DFT results

Within hybrid DFT (HSE06), cubic MgLu<sub>3</sub>N (Pm-3m) (remark: without LO-TO splitting) is found to have a highest phonon wavenumber at q = 0 (without LO–TO splitting) of 336 cm⁻¹.

Within DFT (r2SCAN), tetragonal RbLiGa<sub>2</sub>S<sub>4</sub> (I-4) (+3% isotropic strain within the (100) plane) (remark: without LO-TO splitting) is found to have a highest phonon wavenumber at q = 0 (without LO–TO splitting) of 365 cm⁻¹.

Within SevenNet-0 (machine-learned potential), cubic MnRu<sub>2</sub>Bi (Fm-3m) (in the unit cell of MnRu<sub>2</sub>Sb) (remark: without LO-TO splitting) is found to have a highest phonon wavenumber at q = 0 (without LO–TO splitting) of 200 cm⁻¹.

CsCl-type TlY (Pm-3m) was studied in DFT (PBEsol) (remark: without LO-TO splitting), where its highest phonon wavenumber at q = 0 (without LO–TO splitting) equals 102 cm⁻¹.

rhombohedral GdYIr<sub>3</sub>Ga (R3m) (under 4 GPa pressure) was studied in DFT (r2SCAN) (remark: without LO-TO splitting), where its highest phonon wavenumber at q = 0 (without LO–TO splitting) equals 281 cm⁻¹.

Within PET-MAD-S 1.6 (machine-learned potential), hexagonal ZnMoN<sub>2</sub> (P6<sub>3</sub>mc) (+3% isotropic strain within the (10-10) plane) (remark: without LO-TO splitting) is found to have a highest phonon wavenumber at q = 0 (without LO–TO splitting) of 775 cm⁻¹.

AuAlSSe (Pm) was studied in r²SCAN+D3(BJ) (remark: without LO-TO splitting), where its highest phonon wavenumber at q = 0 (without LO–TO splitting) equals 483 cm⁻¹.

Within optPBE-vdW, cubic Li<sub>3</sub>Sb (Fm-3m) (+3.6% shear, axes [110] and [001]) (remark: without LO-TO splitting) is found to have a highest phonon wavenumber at q = 0 (without LO–TO splitting) of 352 cm⁻¹.

Within DFT (PBEsol), tetragonal La<sub>2</sub>NbAsO<sub>8</sub> (I-4m2) (+1% isotropic strain within the (100) plane) (remark: without LO-TO splitting) is found to have a highest phonon wavenumber at q = 0 (without LO–TO splitting) of 863 cm⁻¹.

Within DFT (r2SCAN), cubic Mn<sub>3</sub>ZnC (Pm-3m) (+1.2% isotropic strain within the (110) plane) (remark: without LO-TO splitting) is found to have a highest phonon wavenumber at q = 0 (without LO–TO splitting) of 662 cm⁻¹.

β-WB (Cmcm) (+1% uniaxial strain along [001], other dimensions held) was studied in DFT (r2SCAN) (remark: without LO-TO splitting), where its highest phonon wavenumber at q = 0 (without LO–TO splitting) equals 645 cm⁻¹.

Cu2ZnSnS4 (I-4) (+1.2% biaxial strain in the (001) plane) was studied in DFT (r2SCAN) (remark: without LO-TO splitting), where its highest phonon wavenumber at q = 0 (without LO–TO splitting) equals 339 cm⁻¹. Measurements on unstrained Cu2ZnSnS4 (I-4) find a highest zone-centre phonon of 352 cm⁻¹ (single crystal, polarised Raman scattering).